Calculated properties

We ran DFT-HSE06 on CaTiF6 [R-3m] and found that its calculated direct band gap is 6.681 eV.
When FeNb₂S₆ [Cm] (uniaxial strain ∥ [010]: +0.8%) is calculated with r2SCAN+D3(BJ), the calculated direct band gap is 1.275 eV.
We ran DFT-HSE06 on Rb₂TeCl₄Br₂ [I4/mmm] and found that its calculated direct band gap is 3.325 eV and its directionally averaged hole effective mass (harmonic mean) is 1.364 m_e.
We ran HISS on cubic Hf₃N₄ [I4̄3d] (uniaxial ε_[111] = +2.4%, ε⊥ = 0) and found that its calculated direct band gap is 2.464 eV, its directionally averaged hole effective mass (harmonic mean) is 0.560 m_e, its strain energy per atom is 6.544 meV atom⁻¹ and its σ_uniaxial (tensile > 0) is 7.495 GPa. When unstrained Hf3N4 (I-43d) is measured, the band gap is 1.8 eV (at an unstated temperature, by x-ray absorption and emission).
When InSb₃S₃Te₃ [Pm] is calculated with rMS-RPBEl, the calculated direct band gap is 0.665 eV.
We ran evGW0@r2SCAN on ordered Ga₀.₅Al₀.₅As [Pmc2₁] and found that its calculated direct band gap is 2.064 eV.
We ran DFT-HSE06 on Cs₂PbZn₂S₄ [C2/m] (+1.6% biaxial strain in (001), no Poisson relaxation) and found that its calculated direct band gap is 2.618 eV and its optical transition energy (median) is 6.152 eV.
When Ca₂BiInS₅ [Cmc2₁] is calculated with DFT-PBEsol, the calculated direct band gap is 1.700 eV.
We ran N12 on Cu2ScAlSe4 [I-42m] and found that its calculated direct band gap is 1.360 eV.
When CaCdV₂O₇ [C2] is calculated with DFT-r2SCAN, the calculated direct band gap is 3.397 eV.
When C₁₀H₁₄O₄Pt [P1̄] (under 6 GPa) is calculated with r2SCAN+rVV10, the calculated direct band gap is 2.249 eV.
When Sn₂H₂Cl₄ [P2₁/c] is calculated with HSE06+D3(BJ), the calculated direct band gap is 4.415 eV.
When In2Ga3As5 [Imm2] (+1% biaxial strain in the (001) plane) is calculated with revPBE0, the calculated direct band gap is 1.254 eV. As measured, Ga0.6In0.4As (alloy, F-43m) has a band gap of 0.9 eV (polycrystal, direct, n-type, extrapolated to 0 K, optical absorption).
When C₁₄H₁₂O₈S₄ [P1̄] is calculated with HSE06+D3, the calculated direct band gap is 1.740 eV.
When Sn₂ZnCdTe₄ [P3m1] (-1% isotropic strain within the (0001) plane) is calculated with DFT-HSE06, the calculated direct band gap is 0.553 eV.
When HgI [I4/mmm] (-2% biaxial strain in the (001) plane) is calculated with DD-r2SCANH, the calculated direct band gap is 2.769 eV.